Calculated properties

compound & space group & case & method & remark & calculated E_g [eV] & experimental value \\
\hline
PtGaGe & F4̄3m, #216 & - & HSE06 hybrid DFT & - & 0.0 & - \\
Pd₆Ag₅Bi & Cmmm, #65 & - & HSE06 hybrid DFT & - & 0.0 & - \\
CsHSe & P2₁/m, #11 & (100) slab, 9.5 Å film & N12-SX & - & 3.4 & - \\
Cu4Zn2SiGeSe8 & Amm2 & - & HSE03 & - & 0.8 & - \\
In2TeS & Ima2 & - & HISS & - & 0.5 & - \\
Ta3Al & - & (010) film, about 10 Å thick (on the ordered crystal's own axes), with Ga for the outermost Al & DFT (PBEsol) & - & 0.0 & - \\
SrPd₄Si₄ & I4/m, #87 & (101) slab, 8.0 Å film & HISS & - & 0.0 & - \\
TiW₂NbO₈ & Cmmm, #65 & - & HISS+SOC & - & 0.0 & - \\
Na₅Cl₄Br & C2/m, #12 & (010) slab, 4.0 Å film & HSE06 hybrid DFT & - & 5.5 & - \\
InAlS₂ & Ima2, #46 & - & HISS & - & 1.9 & - \\
HfTiGe₂O₈ & Imm2, #44 & - & M08-HX & - & 7.1 & - \\
MgAl₂B₆ & - & (101̄0) slab, about 14 Å thick ({11-20} on the underlying hexagonal axes), with Ga for the outermost Al & HSE06 hybrid DFT & - & 0.0 & - \\
BSe & Fmm2 & sheet, 3 layers & GW (G0W0 from r²SCAN) & - & 3.5 & - \\
Ru₂GeSi & Fm3̄m, #225 & (110) slab, 6.3 Å film & HSE06 hybrid DFT & - & 0.0 & bulk RuSi0.5Ge0.5 (alloy, P213): band gap = 0.2 eV (electrical transport) \\
YAgAl4Ge2 & R-3m & (11-20) surface, 8.4 Å film & HISS & - & 0.0 & - \\
SrGe & - & (001) slab, about 10 Å thick, with Ba for the outermost Sr & DFT-LDA & - & 0.0 & - \\
LaAlOSe2 & C2/m & - & HSE06 hybrid DFT & - & 1.4 & - \\
AgInSTe & Cc & - & MS1 & - & 0.5 & - \\
K₂SBr₃Cl₃ & Fmm2, #42 & - & TPSS & - & 1.9 & - \\
Ba₂SrAu₃O₆ & C2/m, #12 & - & WC & - & 0.0 & - \\
Ta₃Mo₄ & R3̄m, #166 & (0001) slab, 13.0 Å film & HISS & - & 0.0 & - \\
TiRh₄Al₅ & P4/mmm, #123 & (110) slab, 4.2 Å film & HSE06 hybrid DFT & - & 0.0 & - \\
MgLaAgSi₂ & I4̄m2, #119 & - & DFT-LDA & - & 0.0 & - \\
Au4AgIn & P2/m & - & DFT (PBEsol) & - & 0.0 & - \\
BaSrLa₂V₂O₈ & Amm2, #38 & - & HSE06 hybrid DFT & doubtful & 0.8 & - \\
Ag₄ZnIn₂ & C2/m, #12 & (100) slab, 5.8 Å film & r2SCAN meta-GGA & - & 0.0 & - \\
HfZr4Se10 & C2/m & sheet, 2 layers & HSE06+D3 & - & 1.1 & - \\
HfPdZn₂ & F4̄3m, #216 & (110) slab, 4.4 Å film & MS-PBEl & - & 0.0 & - \\
PtBiSe & P2₁3, #198 & (001) slab, 12.9 Å film & DFT (PBEsol) & - & 0.0 & bulk PtBiSe (pyrite type): band gap = 0 eV (a metal, no gap) \\
CsCuCdSe₂ & Cmme, #67 & - & DFT-LDA & - & 1.6 & - \\
BeHgZnS₃ & Imm2, #44 & - & DFT (PBEsol) & - & 1.3 & - \\
ScAgTe₂ & P4̄2₁m, #113 & (001) slab, 4.6 Å film & mBEEF & - & 1.9 & - \\